{"compound": "hexagonal SiO₂", "space_group": "No. 182", "system": "under biaxial strain of +0.75% in the (112̄0) plane", "method": "r2SCAN", "mean atomic volume [A^3/atom]": 16, "experiment": "unstrained SiO2 (P3121): volume = 12.62 Å³/atom (diffraction)"}
{"compound": "B2 RhAl", "space_group": "Pm-3m", "method": "PBEsol", "mean atomic volume [A^3/atom]": 13}
{"compound": "cubic ordered BaZr₀.₅Ti₀.₅O₃", "space_group": "No. 225", "system": "under biaxial strain of +1% in the (001) plane", "method": "rigid-ion Morse (force field)", "mean atomic volume [A^3/atom]": 14}
{"compound": "AuCu3-type ThSn3", "space_group": "Pm-3m", "method": "rSCAN", "mean atomic volume [A^3/atom]": 27, "experiment": "volume = 26.31 Å³/atom (diffraction)"}
{"compound": "trigonal Pb₂GeSe₃", "space_group": "No. 164", "method": "PBEsol", "mean atomic volume [A^3/atom]": 26}
{"compound": "monoclinic VNbHfSi₆", "space_group": "No. 3", "method": "PBE", "mean atomic volume [A^3/atom]": 15}
{"compound": "orthorhombic Fe₁₀Re₂Er", "space_group": "No. 71", "method": "PBE", "mean atomic volume [A^3/atom]": 13}
{"compound": "monoclinic ordered NbAs₀.₂₅P₀.₇₅", "space_group": "No. 5", "system": "under biaxial strain of +1.5% in the (001) plane", "method": "PET-OMAD-S (machine-learned potential)", "mean atomic volume [A^3/atom]": 16}
{"compound": "TaNbO5", "space_group": "P21/m", "system": "+2.4% biaxial strain in the (001) plane", "method": "SevenNet-l3i5 (machine-learned potential)", "mean atomic volume [A^3/atom]": 15}
{"compound": "orthorhombic Ca₂SeSO₆", "space_group": "No. 31", "system": "under biaxial strain of +1.2% in the (001) plane", "method": "PET-OMat-S+D3(BJ) (machine-learned potential)", "mean atomic volume [A^3/atom]": 14}
{"compound": "orthorhombic ordered W₀.₄Mo₀.₆", "space_group": "No. 69", "method": "PBE", "mean atomic volume [A^3/atom]": 16}
{"compound": "demicheleite-(Cl) (BiSCl)", "system": "[001] axis strained uniaxially by +1.5%", "method": "PET-OMat-S+D3(BJ) (machine-learned potential)", "mean atomic volume [A^3/atom]": 25, "experiment": "unstrained BiSCl (Pnma): volume = 25.79 Å³/atom (diffraction)"}
{"compound": "Ga3AlAs2Bi2", "space_group": "Cm", "method": "PBEsol", "mean atomic volume [A^3/atom]": 27}
{"compound": "simple cubic Si", "system": "relaxed from Pm-3m", "method": "LDA", "mean atomic volume [A^3/atom]": 16, "experiment": "Si (Fd-3m): volume = 20.02 Å³/atom (298 K, diffraction)"}
{"compound": "antifluorite K₂Te", "system": "at 2 gigapascals", "method": "r2SCAN", "mean atomic volume [A^3/atom]": 41, "experiment": "K2Te (Fm-3m) at ambient pressure: volume = 45.15 Å³/atom (diffraction)"}
{"compound": "Ag6AlSb", "space_group": "Pmm2", "method": "PET-OMAD-S (machine-learned potential)", "mean atomic volume [A^3/atom]": 17}
{"compound": "orthorhombic CdCaAsI", "space_group": "No. 25", "method": "PBE", "mean atomic volume [A^3/atom]": 40}
{"compound": "monoclinic In₃P₂As", "space_group": "No. 8", "method": "PBEsol", "mean atomic volume [A^3/atom]": 26}
{"compound": "Ag2GeO3", "space_group": "Pmmn", "method": "PBEsol", "mean atomic volume [A^3/atom]": 13}
{"compound": "CuAu-I ordered In₀.₅Ga₀.₅As", "system": "at 1.5 gigapascals", "method": "PBEsol", "mean atomic volume [A^3/atom]": 25}
{"compound": "monoclinic SnCl₄", "space_group": "No. 13", "method": "PET-OMat-S+D3(BJ) (machine-learned potential)", "mean atomic volume [A^3/atom]": 27}
{"compound": "monoclinic Fe₄TiLaSi₄", "space_group": "No. 12", "system": "[010] axis strained uniaxially by +3%", "method": "PET-OMat-S (machine-learned potential)", "mean atomic volume [A^3/atom]": 15}
{"compound": "monoclinic FeO₄", "space_group": "No. 15", "method": "rev-vdW-DF2", "mean atomic volume [A^3/atom]": 13}
{"compound": "tetragonal ordered SnS₀.₂Se₀.₂Te₀.₆", "space_group": "No. 107", "method": "PET-OMAD-S (machine-learned potential)", "mean atomic volume [A^3/atom]": 29}